Benchmark for C4H14Br2N2NiO6 (P21/c)

Volume
- calculated, r2SCAN+U+rVV10: 9.61 Å³/atom
- expt.: 9.97 Å³/atom (293 K, diffraction)